Calculations on TiO2 (P3221) (+1.6% biaxial strain in the (0001) plane) with PBE0 yield a calculated minimum direct band gap of 5.667 eV. In experiments on unstrained TiO2 (anatase, I41/amd), the smallest direct gap is 3.5 eV.
Calculations on fluorite CaF2 with PBEsol yield a calculated minimum direct band gap of 7.555 eV. Experiment gives CaF2 (Fm-3m) a smallest direct gap of 12.1 eV (far-UV reflectance).
Calculations on SOD-MgO with GW (G₀W₀@PBE) yield a calculated minimum direct band gap of 5.326 eV. When MgO (rock salt, Fm-3m) is measured, the band gap is 7.7 eV.
With HSE06@PBE, we obtain for a sheet of Bi2Te2Se a calculated minimum direct band gap of 1.648 eV.
Calculations on PtAs2 (Pa-3) with HSE03 yield a calculated minimum direct band gap of 1.192 eV.
Calculations on ScIn2GaN4 (No. 8) with GW (G₀W₀@PBE) yield a calculated minimum direct band gap of 1.699 eV.
Calculations on Ba2LaTaO6 (No. 25) (at 8 GPa) with PBEsol yield a calculated minimum direct band gap of 1.928 eV.
Calculations on HfZr3O8 (No. 115) (+1.5% biaxial strain in the (001) plane, other dimensions held) with PBE yield a calculated minimum direct band gap of 3.964 eV.
With r²SCAN+D3(BJ), we obtain for InGaS2 (No. 187) a calculated minimum direct band gap of 1.419 eV.
Calculations on Ge8SSe7 (No. 6) (-1.5% biaxial strain in the (001) plane) with HSE06@PBE yield a calculated minimum direct band gap of 0.854 eV.
With PBE0, we obtain for InAl2Sb3 (P3m1) (+1.5% uniaxial strain along [1-100]) a calculated minimum direct band gap of 1.646 eV.
Calculations on Cd3SSe2 (No. 146) (+1% biaxial strain in the (0001) plane) with GLLB-SC yield a calculated minimum direct band gap of 1.676 eV.
With HSE06, we obtain for FeTa2O6 (No. 136) (no spin) a calculated minimum direct band gap of 2.242 eV.
With PBE, we obtain for SnZn3O4 (No. 8) a calculated minimum direct band gap of 1.453 eV.
Calculations on WSeO6 (No. 4) (on the lattice of WMoO6) with r2SCAN yield a calculated minimum direct band gap of 1.403 eV.
Calculations on Ga2GeSiO7 (Cm) with PBE yield a calculated minimum direct band gap of 2.484 eV.